Calculated properties

tetragonal BaPdSnSi₂ in I4mm, shear strain of +3% between the [001] and [110] directions
functional: HSE06
remark: without LO-TO splitting
top zone-centre optical mode: 283 cm⁻¹

hexagonal MgNb₂B₆ in P6/mmm
functional: PET-OMAD-S (machine-learned potential)
remark: without LO-TO splitting
top zone-centre optical mode: 823 cm⁻¹

monoclinic RbVBr₆ in C2/m
functional: HSE06
remark: without LO-TO splitting
top zone-centre optical mode: 256 cm⁻¹

monoclinic LaAuS₂ in P2₁/m, uniaxial [100] strain of +2.4%
functional: PBEsol
remark: without LO-TO splitting
top zone-centre optical mode: 386 cm⁻¹

cubic lutetium disilicate in Fd-3m
functional: r2SCAN
remark: without LO-TO splitting
top zone-centre optical mode: 808 cm⁻¹

tetragonal HfTiN₂O in I4mm, +1.6% biaxial strain parallel to (110), zero out-of-plane strain
functional: PBEsol
remark: without LO-TO splitting
top zone-centre optical mode: 758 cm⁻¹

ScIn2AlN4 in P2/m
functional: PBEsol
remark: without LO-TO splitting
top zone-centre optical mode: 635 cm⁻¹

TiIrCoAl in F-43m
functional: HSE06
remark: without LO-TO splitting
top zone-centre optical mode: 324 cm⁻¹

hexagonal Ag₅In in P-62m
functional: PBEsol
remark: without LO-TO splitting
top zone-centre optical mode: 170 cm⁻¹

Sn3S2Te4 in P3m1
functional: rVV10
remark: without LO-TO splitting
top zone-centre optical mode: 188 cm⁻¹

orthorhombic PtBiTe in Pmn2₁
functional: PBEsol
remark: without LO-TO splitting
top zone-centre optical mode: 165 cm⁻¹

rhombohedral Ba₂SrRuSe₆ in R-3
functional: PBEsol
remark: without LO-TO splitting
top zone-centre optical mode: 221 cm⁻¹

BaSrBiF in P4/nmm
functional: r2SCAN
remark: without LO-TO splitting
top zone-centre optical mode: 203 cm⁻¹

orthorhombic La₂SSe₂ in Immm
functional: PET-OMAD-S (machine-learned potential)
remark: without LO-TO splitting
top zone-centre optical mode: 239 cm⁻¹

rhombohedral Bi2Te3 in R-3m
functional: r²SCAN+D3(BJ)
remark: without LO-TO splitting
top zone-centre optical mode: 146 cm⁻¹
measured: highest zone-centre phonon 137.6 cm⁻¹ (4 K, Raman scattering)

cubic NaSrCdBi in F-43m
functional: SevenNet-0 (machine-learned potential)
remark: without LO-TO splitting
top zone-centre optical mode: 109 cm⁻¹

trigonal GeSi₅ in P3m1
functional: PET-OMAD-S (machine-learned potential)
remark: without LO-TO splitting
top zone-centre optical mode: 494 cm⁻¹

monoclinic zirconium triselenide in P2₁/m
functional: HSE06+D3(BJ)
remark: without LO-TO splitting
top zone-centre optical mode: 311 cm⁻¹
measured: highest zone-centre phonon 302 cm⁻¹ (298 K, Ag mode, Raman)

hexagonal SrAgP in P-6m2
functional: PBEsol
remark: without LO-TO splitting
top zone-centre optical mode: 253 cm⁻¹

tetragonal ordered In₀.₂Ga₀.₈P₀.₂Sb₀.₈ in I-4
functional: PBEsol
remark: without LO-TO splitting
top zone-centre optical mode: 329 cm⁻¹

rhombohedral magnesium metasilicate in R32, external pressure of 4 GPa
functional: r2SCAN
remark: without LO-TO splitting
top zone-centre optical mode: 855 cm⁻¹
measured: MgSiO3 (R-3) at ambient pressure: highest zone-centre phonon 802 cm⁻¹ (powder, 293 K, Raman spectroscopy)

orthorhombic TaZrWSi₆ in Fmm2
functional: PBEsol
remark: without LO-TO splitting
top zone-centre optical mode: 372 cm⁻¹

tetragonal Sr₂MnO₂Cl₂ in I4/mmm
functional: PET-OMat-S (machine-learned potential)
remark: without LO-TO splitting
top zone-centre optical mode: 499 cm⁻¹

trigonal ordered Pb₂ZnSe₀.₅Te₂.₅ in P3m1
functional: PET-OMat-S (machine-learned potential)
remark: without LO-TO splitting
top zone-centre optical mode: 141 cm⁻¹

cubic MnCo in Pm-3m, +3.6% isotropic strain within the (110) plane
functional: r2SCAN
remark: without LO-TO splitting
top zone-centre optical mode: 280 cm⁻¹

Sc3Se2S2 in C2/m
functional: MACE-MPA-0 (machine-learned potential)
remark: without LO-TO splitting
top zone-centre optical mode: 283 cm⁻¹

orthorhombic YNiB₂ in Amm2, external pressure of 4 GPa
functional: HSE06
remark: without LO-TO splitting
top zone-centre optical mode: 1061 cm⁻¹

monoclinic ordered Mg₀.₂₅Hg₀.₂₅Zn₀.₂₅Cd₀.₂₅Te in Cm, -3% biaxial strain parallel to (010), zero out-of-plane strain
functional: HSE06
remark: without LO-TO splitting
top zone-centre optical mode: 275 cm⁻¹

tetragonal LiMgLaPd₂ in I-4m2, +1.6% strain along [100], no Poisson relaxation
functional: HSE06
remark: without LO-TO splitting
top zone-centre optical mode: 362 cm⁻¹

HfMo3Ga2C2 in P3m1
functional: SevenNet-l3i5 (machine-learned potential)
remark: without LO-TO splitting
top zone-centre optical mode: 576 cm⁻¹

cubic HfIrCu₄ in F-43m
functional: PET-OMat-S (machine-learned potential)
remark: without LO-TO splitting
top zone-centre optical mode: 357 cm⁻¹

rhombohedral thallium tin triiodide in R-3
functional: r²SCAN+rVV10
remark: without LO-TO splitting
top zone-centre optical mode: 115 cm⁻¹